Computed values

crystal & symmetry & case & experiment & method & mean atomic volume [Å³ per atom] \\
\hline
intermetallic RuZn2Ga & No. 194 & - & - & HSE06 & 15 \\
NbSe2 (niobium diselenide) & No. 136 & at 2.5 GPa & NbSe2 (P-6m2) at ambient pressure: volume 21.56 Å³/atom (diffraction) & PBEsol & 22 \\
Ti2Pt3 & C2/m & - & - & SOGGA & 15 \\
Zn2Cd3Se4Te & No. 44 & - & - & optB88-vdW & 28 \\
intermetallic TiZrCu & No. 107 & - & - & PBEsol & 17 \\
intermetallic TiAu2 & No. 139 & - & volume 16.74 Å³/atom (diffraction) & r2SCAN & 17 \\
Al2B3N5 & No. 119 & - & - & PBEsol & 8 \\
Ca2Sr2Rb3CsAs4 & No. 42 & at 1.5 GPa & - & r2SCAN & 36 \\
Ca2PtGaN (calcium platinum gallium nitride) & No. 123 & - & - & LDA & 18 \\
V3RuN (vanadium ruthenium nitride) & No. 221 & - & - & PBEsol & 12 \\
NiAs-type barium oxide & No. 194 & uniaxially strained by +2.4% along [1-100] & - & SG4 & 20 \\
Lu3LaTe4F4 & No. 44 & - & - & r²SCAN+D3(BJ)-ATM & 21 \\